NiCo5Ge3 (P63/mcm), at 2 GPa / GGA-PBEsol / relative change in volume ΔV/V$_{0}$: -0.882 %
HfS$_{2}$ (P$\bar{3}$m1), with the lattice vectors of HfSe$_{2}$ / optB88-vdW / B$_{0}$: 14 GPa; vs measured: unstrained HfS2 (P-3m1): bulk modulus 31.9 GPa
Sc$_{2}$Mg$_{3}$O$_{6}$ (R3m) / r²SCAN / E$_{form}$: -3.29 eV/atom
double perovskite Ba$_{2}$NaO$_{6}$I / GGA-PBEsol / volume: 14.3 Å³/atom
GaRuCr (P3m1) / MACE-MPA-0 (machine-learned potential) / E$_{form}$: -0.13 eV/atom
Ni$_{2}$PdB (Cmcm), (001) in-plane biaxial strain of -1% / r²SCAN / longest center-to-vertex distance in the Pd coordination polyhedron: 2.667 Å / lattice strain perpendicular to the (001) planes: 1.494 %
Hf4ZrS9Se (P3m1) / vdW-DF (remark: doubtful: it includes the strain energy of another functional's geometry) / E$_{form}$: -1.75 eV/atom
SnGaZn$_{2}$Co$_{2}$ (Amm2) / MACE-MPA-0 (machine-learned potential) (remark: without LO-TO splitting) / highest-frequency Γ mode without LO–TO splitting: 252 cm^-1
alpha-PbO (P4/nmm), under +4.5% shear between [100] and [001] / HSE / computed direct gap E$_{g}$,dir: 3.256 eV / hole eff. mass (directional harmonic avg.): 2.370 m_0; vs measured: unstrained PbO (P4/nmm): smallest direct gap 2.84 eV (300 K, optical absorption)
MnLiC$_{2}$O$_{6}$ (R$\bar{3}$) / r²SCAN / magnetization M: 0.40 μB/atom
C$_{6}$H$_{18}$N$_{8}$O$_{6}$Te$_{2}$ (P$\bar{1}$) / r2SCAN+D3(BJ) / B$_{0}$: 17 GPa
FeRe (C2/m) / GGA-PBEsol / E$_{form}$: 0.02 eV/atom
Ni$_{4}$Zr$_{2}$HfGe$_{4}$ (Immm) / r²SCAN / B$_{0}$: 168 GPa
Ca2CuGe2 (C2/m) / DFT-LDA / computed bandgap energy: 0.00 eV
Sn$_{2}$Ca$_{3}$O$_{7}$ (I4/mmm) / PET-MAD-S 1.6 (machine-learned potential) / G$_{Hill}$: 82.14 GPa / Young's modulus (Voigt–Reuss–Hill average): 207.2 GPa / elastic stiffness constant C$_{11}$: 287.1 GPa / elastic stiffness constant C$_{12}$: 60.12 GPa / elastic stiffness constant C$_{13}$: 83.74 GPa / elastic stiffness constant C$_{33}$: 274.9 GPa
CrTeBr (C2/m) / r2SCAN+rVV10 / magnetization M: 1.00 μB/atom
HfVCN (R3m) / PET-OMat-S (machine-learned potential) / volume: 10.6 Å³/atom
Ga$_{3}$PAsSb (P3m1), +2% strain along [0001], no Poisson relaxation / PET-MAD-S 1.6 (machine-learned potential) / E$_{strained}$ − E$_{unstrained}$: 3.681 meV/atom / uniaxial stress (tension positive): 2.474 GPa
Hf3Pd2Al3 (P-62m), -2% uniaxial strain along [1-100] / HSE / computed bandgap energy: 0.00 eV
Na$_{2}$H$_{11}$PO$_{8}$ (Pmn2$_{1}$), +1.5% [100] uniaxial strain / r2SCAN+D3(BJ) / computed direct gap E$_{g}$,dir: 6.028 eV
CaSbO$_{3}$ (C2/m), with the lattice vectors of BaSbO$_{3}$ / GGA-PBEsol / elastic Debye temperature θ$_{D}$: 385.2 K
FeUSe$_{3}$ (Cmcm) / SevenNet-0 (machine-learned potential) / volume: 19.7 Å³/atom
LuGaO$_{3}$ (R3m) / HSE06@PBE / computed direct gap E$_{g}$,dir: 2.867 eV
VBr$_{2}$I (Ama2), AFM ↑↓↑↓ / rev-vdW-DF2 / maximum site-projected spin moment: 1.701 Bohr magnetons / energy relative to the ferromagnetically initialized solution: 98.87 meV per V atom / density of states N(E) averaged over approximately E$_{F}$ ± 0.4 eV: 0.910 states/eV per atom
Pd$_{2}$TiZrSi$_{4}$ (Pm), (001)-plane biaxial strain: +1.5%, cell clamped out of plane / GGA-PBEsol / density of states N(E) averaged over approximately E$_{F}$ ± 0.2 eV: 0.418 states/eV per atom / E$_{strained}$ − E$_{unstrained}$: 7.131 meV/atom / mean in-plane stress (negative in compression): 4.936 GPa
Pt$_{3}$NiSi$_{8}$ (Pm$\bar{3}$m), (110) in-plane biaxial strain of +2.4% / r²SCAN (remark: doubtful) / real refractive index (589 nm): 3.428 / Im(ñ) at 589 nm: 1.815
Ga$_{2}$In$_{3}$Sb$_{4}$As (I$\bar{4}$m2) / DFT-LDA (remark: doubtful: it includes the strain energy of another functional's geometry) / E$_{form}$: -0.10 eV/atom
Mo$_{2}$TiHfO$_{10}$ (P$\bar{1}$), +2.4% [001] uniaxial strain / r2SCAN+rVV10 / CBM effective mass: 1.19 m_0
C30H16N9 (P-1), at 1 GPa / r²SCAN (remark: doubtful: the gap is so narrow that the bands may be crossed or inverted) / computed bandgap energy: 0.07 eV
GaFeNi$_{2}$N (P4/mmm) / PET-OMat-S (machine-learned potential) / E$_{form}$: -0.19 eV/atom
AuCa$_{2}$O$_{2}$Cl (R$\bar{3}$m) / rSCAN (remark: doubtful) / hole eff. mass (directional harmonic avg.): 7.450 m_0
CrTiHf$_{2}$N$_{4}$ (Pmm2), (100) in-plane biaxial strain of +1.6% / DFT-LDA / computed bandgap energy: 0.00 eV